Calculated properties

DFT (PBE) predicts that Pt2Ge in P63/mmc has a density of states within about 0.2 eV of the Fermi energy of 0.519 states/eV per atom.
PET-OMat-S (machine-learned potential) predicts that GeCu2O4 in I-42m has a cell volume per atom of 12.4 Å³/atom.
r2SCAN meta-GGA gives ordered Sn0.5Ge0.5 in Cm, monoclinic ((001) plane strained biaxially by +0.5%) a density of states within about 0.2 eV of the Fermi energy of 0.399 states/eV per atom.
Stillinger-Weber (force field) gives a 2D sheet of ordered W0.5Mo0.5Te2 (uniaxially strained by +6% along a shortest lattice vector) a ΔE vs. the undeformed cell of 31.38 meV per atom and a uniaxial stress (tension positive) of 4.399 N/m.
DFT-LDA predicts that ordered Zn0.5Cd0.5O in P4/mmm, tetragonal ((100) plane strained biaxially by +3.6%) has a frequency of the lowest Γ-point optical mode (negative values denote imaginary frequencies) of -150.2 1/cm.
PBE+D3(BJ) gives BaCl2 in Pnma, orthorhombic ((001) plane strained biaxially by -1.2%) a computed minimum direct band gap of 4.925 eV.
DFT (PBEsol) gives tetragonal perovskite PbTiO3 an enthalpy of formation of -2.42 eV/atom. Experimentally, it has a formation enthalpy of -1198.7 kJ/mol (macedonite, 298.15 K).
GW (G0W0 from PBE) gives rutile TiO2 (+4.5% [001]/[100] shear strain) a computed bandgap of 3.09 eV. As measured, unstrained TiO2 (rutile, P42/mnm) has a band gap of 3.1 eV.
SCAN gives layered perovskite Sr2MoO4 in I4/mmm, tetragonal (with the lattice vectors of Sr2SnO4) a density of states within about 0.2 eV of the Fermi energy of 0.273 states/eV per atom, an electron spin polarization in an energy window around EF of 82.60 % and a maximum site-projected spin moment of 1.497 Bohr magnetons.
MACE-MPA-0 (machine-learned potential) gives RbTe2O6 in Fd-3m, cubic (with the lattice vectors of CsTe2O6) (remark: without LO-TO splitting) a highest optical phonon frequency at Γ of 499 1/cm.
PET-OMAD-S+D3(BJ) (machine-learned potential) predicts that ordered Cd0.25Zn0.75O in Cm, monoclinic (+2% uniaxial strain parallel to [100]) has a cell volume per atom of 12.6 Å³/atom.
SevenNet-l3i5 (machine-learned potential) predicts that FeWN2 in P-6m2 has an enthalpy of formation of -0.28 eV/atom.
DFT (PBE) predicts that TiWO5 in Amm2, orthorhombic ((100) plane strained biaxially by -3%) has a cell parameter a of 3.802 angstrom, a unit-cell edge length b of 3.710 angstrom, a c-axis lattice parameter of 12.46 angstrom, a density of 5.890 g/cc, a mean NN distance of 1.869 angstrom and a minimum first-shell distance around W of 1.792 angstrom.
DFT-LDA predicts that PbSbAsO6 in P-31c, trigonal has a computed minimum direct band gap of 2.166 eV.
DFT (PBE) predicts that ordered Hf0.25Zr0.25Ti0.5Se2 in Pm, monoclinic (remark: doubtful) has a reciprocal of the direction-averaged inverse hole effective mass of 0.334 m₀.
DFT-LDA gives ZnSnS2 in P4mm a Fermi velocity averaged over the Fermi surface of 4.638 10⁵ m/s.
DFT (PBE) gives SrHF in F-43m (-1.5% biaxial strain in the (001) plane) a ΔE vs. the undeformed cell of 2.426 meV per atom and an avg. in-plane stress (+ = tension) of -1.565 GPa.
DFT (PBE) gives ZrSi4C5 in R3m, rhombohedral an enthalpy of formation of -0.13 eV/atom.
PET-OMat-S (machine-learned potential) gives ordered Na0.5Li0.5NbO3 in R3, rhombohedral (+2.25% [0001]/[11-20] shear strain) a ΔE vs. the undeformed cell of 0.574 meV per atom and a tangential stress of 0.655 GPa.
DFT (PBEsol) gives LaYO3 in P3m1, trigonal (+2% uniaxial strain parallel to [11-20]) a cell parameter a of 3.760 angstrom, a c-axis lattice parameter of 5.899 angstrom, a density of 6.240 g/cc, a mean NN distance of 2.300 angstrom, a minimum first-shell distance around La of 2.324 angstrom and a longest La bond length in the first coordination shell of 2.607 angstrom.
revPBE gives Ta2CS in Amm2 (+2.4% biaxial strain in the (001) plane) (remark: doubtful: the average over energy may be far from the value at the Fermi level itself, and can even change the other way) a density of states within about 0.4 eV of the Fermi energy of 0.317 states/eV per atom.
GFN1-xTB (tight binding) gives TiSi3Ge4 in P-43m, cubic a compression modulus of 67 GPa.
r2SCAN meta-GGA predicts that wolframite NiWO4 (+2% uniaxial strain parallel to [100]) (remark: not the ground state) has a cell volume per atom of 10.7 Å³/atom. Experimentally, unstrained NiWO4 (P2/c) has a volume of 10.65 Å³/atom (diffraction).
GFN1-xTB (tight binding) predicts that InGa2N3 in I-4m2 has a frequency of the lowest Γ-point optical mode (negative values denote imaginary frequencies) of 89.19 1/cm.